Calculated properties

| crystal | symmetry | functional | result | lab value |
|---|---|---|---|---|
| PtBr | R-3m | r²SCAN with spin–orbit coupling | magnitude of the valence-band spin splitting 0.00 meV; valence-band spin-splitting constant 0.00 eV Å; conduction-band spin splitting 0.00 meV; coefficient α of the linear-in-k spin splitting in the conduction band 0.00 eV Å | - |
| NiRhGa2 | P4/mmm | r2SCAN | cell volume per atom 12.8 Å^3/atom | - |
| Ag5S2F2 | C2/m | r2SCAN | average net Bader charge per Ag atom 0.55 e; average net Bader charge per S atom -0.61 e; average net Bader charge per F atom -0.76 e | - |
| vacancy-ordered double perovskite Cs2TeBr6 | - | r²SCAN+rVV10 | hydrostatic pressure coefficient of the energy gap -146 meV/GPa; theoretical band gap volume deformation potential 2.26 eV; theoretical V(∂E_g^dir/∂V) 1.33 eV; hydrostatic bulk modulus 15.4 GPa | bulk modulus = 14 GPa (powder, synchrotron X-ray diffraction to 10.3 GPa in neon) |
| Y2RhIr3Si4 | P-4m2 | r2SCAN | number of 3p electrons per silicon atom in filled states 2.8; occupied Si 3p band centre relative to E_F -4.21 eV | - |
| MgBeGeO4 | I-4 | r2SCAN | magnitude of the Be quadrupole coupling constant 0.032 MHz; maximum beryllium nuclear quadrupole resonance (NQR) frequency 0.016 MHz; main component V_zz of the EFG tensor at Ge 4.67 ×10²¹ V/m²; Ge-site field-gradient asymmetry parameter 0.00; magnitude of the Ge quadrupole coupling constant 22.1 MHz; maximum germanium nuclear quadrupole resonance (NQR) frequency 3.69 MHz | - |
| HfZr2IrAu2In3 | Amm2 | r2SCAN | ħω_p (intraband, unscreened) 2.48 eV; lowest unscreened intraband plasma energy over electric-field directions 1.54 eV; lowest bulk plasmon energy 13.54 eV; solar absorptance of an opaque sample 47 %; visible light transmittance of a 10 nm film 22 %; width of the energy range where the principal components of Re ε differ in sign 0.00 eV | - |
| Hf2NiZn | P4/mmm | r2SCAN | imaginary dielectric function ε_2 (interband only) at 3 eV 13; imaginary dielectric function ε_2 (interband only) at 5 eV 10 | - |